DFT results

CsCl-type TiOs by PET-OMATPES (a learned potential that was trained on r²SCAN), at its own relaxed structure and not DFT's => average volume per atom 15 Å³/atom; vs measured: volume = 14.61 Å³/atom (diffraction)
stannite-type copper zinc germanium selenide by BLYP => average volume per atom 24 Å³/atom; vs measured: volume = 21.73 Å³/atom (diffraction)
CsAg5Te3 in P42/mnm by optB88-vdW => average volume per atom 28 Å³/atom; vs measured: volume = 27.51 Å³/atom (diffraction)
Y5Pb3 in P63/mcm by revPBE => average volume per atom 30 Å³/atom
ThO2 in Fm-3m by RPBE => average volume per atom 15 Å³/atom; vs measured: volume = 14.63 Å³/atom (diffraction)
Li2Pt3B in P4332 by BEEF-vdW => average volume per atom 14 Å³/atom; vs measured: volume = 12.84 Å³/atom (diffraction)
filled skutterudite PrFe4P12 by r²SCAN, at 300 K with vibrations => average volume per atom 14 Å³/atom; vs measured: volume = 14.03 Å³/atom (diffraction)
vacancy-ordered double perovskite cesium hexabromostannate in Fm-3m by B3LYP => average volume per atom 42 Å³/atom